LaSiBO5 stillwellite (P3121): calculated and measured properties

Volume. Calculations give 11.46 Å³/atom with DFT-r2SCAN. Experiment gives 11.43 Å³/atom (diffraction).